Computed values

| formula | space group | case | functional | remark | result | observed |
|---|---|---|---|---|---|---|
| Nb2RuNi | P4/mmm | constrained to the W2RuNi lattice | HSE06 | - | DOS near EF (about ±0.2 eV) 0.637 states/eV per atom; spin polarisation in the vicinity of the Fermi level -3.92 %; maximum site-projected spin moment 0.204 Bohr magnetons | - |
| InAlGa2P3As | Pm | - | r²SCAN-L | - | V/N 22 A^3/atom | - |
| FeIr3 | P4/mmm | ε_biax = +0.75% in the (001) plane | BEEF-vdW | - | DOS near EF (about ±0.4 eV) 1.118 states/eV per atom; maximum site-projected spin moment 2.743 Bohr magnetons; strain energy 2.113 meV atom⁻¹; average in-plane stress (σxx + σyy)/2 (tensile > 0) 3.158 GPa | - |
| K3SbTe3 | R3m | - | r2SCAN | - | reciprocal of the direction-averaged inverse hole effective mass 0.755 m₀ | - |
| SrCl2 | Pnma | - | PBEsol | - | V/N 29 A^3/atom | SrCl2 (Fm-3m): volume = 28.30 Å³/atom (diffraction) |
| Sr2Au | I4/mcm | - | OFR2 | - | DOS near EF (about ±0.2 eV) 0.821 states/eV per atom | - |
| Au2AgNiIn2 | C2 | ε_biax = +3% in the (010) plane | HSE06 | doubtful: it relaxed to a cell whose proportions differ from the given one's by over 8% | V/N 17 A^3/atom | - |
| In | R-3m | - | r2SCAN | - | V/N 26 A^3/atom | In (I4/mmm): volume = 26.14 Å³/atom (diffraction) |